Simulation summary

B33 ZrNi
functional: optB88-vdW
density of electronic states g(E) within roughly 0.4 eV on either side of the Fermi level: 0.834 states/eV per atom

LaTeCl in P4/nmm, Ba substituting for La, 12.5% Ba
functional: PBEsol+D3(BJ)
computed max. energy gap near EF: 0.631 eV
computed energy gap between occupied and unoccupied states: 0.000 eV

hexagonal NiSe in P63/mmc
functional: GGA-PBEsol
atomic volume: 14.7 Å^3/atom
experiment: volume 15.51 Å³/atom (diffraction)

Ba3B6Sn2O16 in P-1
functional: GGA-PBE
harmonic mean of the directional hole effective masses: 6.897 m_0

Ga4AlP5 in R3m
functional: MACE-MPA-0 (machine-learned potential)
lowest optical-branch frequency at the BZ center (negative for an imaginary mode): 54.58 cm⁻¹

Pd3Fe(1 0 0) slab in Pmmn, 6.7 Å film
functional: PET-OMat-S (machine-learned potential)
surface energy σ: 1.40 J/m^2

Zn4SnSiGe2N8 in P1
functional: SCAN
harmonic mean of the directional hole effective masses: 0.571 m_0

LuScB2S6 in R-3, Pb_Lu, 1 in 4
functional: SCAN
remark: doubtful
net magnetic moment of the simulation cell (spin only): 0.500 μB
maximum local spin moment: 0.064 μB